Formula; Space group; Case; Theory; Remark; Result; experiment
LiNbF3; P6_3/mmc; -; PET-OMat-S (machine-learned potential); -; lowest optical phonon at the zone centre (negative if imaginary) 39.52 cm⁻¹; -
KBiHf2O6; Amm2; +0.8% biaxial strain in the (001) plane; DFT (PBE); -; volume 14.5 Å³/atom; -
AuAg3Sn4; P2/m; at the lattice parameters of AuCu3Sn4; DFT (PBEsol); -; calculated band gap 0.00 eV; -
Pd3In5Al; P3m1; -; DFT (PBEsol); doubtful: the k-mesh, or the interpolation on it, may be too coarse; "lattice constant a 4.391 Å; lattice constant c 11.12 Å"; -
ordered In0.25Ga0.75As; Cm; (100) biaxial strain, ε∥ = +1.6%, ε⊥ = 0; PET-OMat-S+D3(BJ) (machine-learned potential); -; "energy relative to the unstrained cell 5.608 meV/atom; mean in-plane stress, positive in tension 2.244 GPa"; -
zinc-blende indium phosphide; F-43m; +2.4% biaxial strain parallel to (110); GW (G0W0 from PBE); -; calculated smallest direct gap 0.555 eV; unstrained InP (F-43m): band gap = 1.42 eV (Varshni fit to 0 K)
magnesium titanate (MgTiO3); C2/m; (001) biaxial strain, ε∥ = +3%, ε⊥ = 0; DFT (r2SCAN); -; "mean distance to the nearest neighbour 1.922 Å; shortest distance from O to its first shell of neighbours 1.777 Å; longest distance from O to its first shell of neighbours 2.441 Å"; -
spinel manganese thiochromite; -; -; LAK; not the ground state; net magnetic moment 1.57 μB/atom; saturation moment per atom = 0.181 μB (spinel, 4.2 K, at 10 kOe)
ordered Hf0.25Ti0.75N; Cmmm; +3% biaxial strain parallel to (100); TPSS; -; density of states within about 0.2 eV of the Fermi level 0.434 states/eV per atom; -
LiTl2Bi3Se6; C2/m; +1.5% biaxial strain in the (010) plane, other dimensions held; DFT (PBE); -; "energy relative to the unstrained cell 2.869 meV/atom; mean in-plane stress, positive in tension 1.093 GPa"; -
ordered W0.5Mo0.5N; P-3m1; +1% biaxial strain parallel to (11-20); DFT (r2SCAN); -; strain normal to the (11-20) plane -0.774 %; -
Cd8S7Se; P3m1; +1.5% uniaxial strain along [1-100]; DFT-LDA; -; "lattice constant a 4.138 Å; lattice constant c 26.68 Å; density 5.104 g/cm³; mean distance to the nearest neighbour 2.506 Å; shortest distance from S to its first shell of neighbours 2.492 Å; longest distance from S to its first shell of neighbours 2.509 Å"; -